Benchmark for GeBr2 (P21/c)

Volume
- expt.: 30.49 Å³/atom (diffraction)
- calculated, r2SCAN+rVV10: 29.78 Å³/atom